Task: estimate the GGA-PBEsol result for TiAl intermetallic (space group P-3m1) (superlattice with a 4 + 4 repeat).
Answer: mean density of states in a window of roughly ±0.4 eV centred on EF 0.868 states/eV per atom

Q: What does AM05 give for rock-salt TaC (space group Fm-3m)?
A: The mean density of states in a window of roughly ±0.4 eV centred on EF is 0.306 states/eV per atom.

Q: What does GGA-PBEsol give for AlB2-type ZrB2?
A: The mean density of states in a window of roughly ±0.4 eV centred on EF is 0.100 states/eV per atom, the GH is 243.0 GPa, the E_Hill is 551.0 GPa, the elastic constant C11 is 586.7 GPa, the elastic constant C12 is 56.99 GPa and the elastic constant C13 is 129.2 GPa.
As measured, ZrB2 (P6/mmm) has a shear modulus of 220 GPa (ceramic), a Young's modulus of 503 GPa (hexagonal), a C11 of 567.8 GPa (single crystal, 300 K), a C12 of 57 GPa (hexagonal) and a C13 of 120.5 GPa (single crystal, 300 K).

Task: estimate the GGA-PBEsol result for RuRhAl2 intermetallic (space group P4/mmm) (superlattice with a 1 + 1 repeat) (remark: doubtful).
Answer: mean density of states in a window of roughly ±0.4 eV centred on EF 0.408 states/eV per atom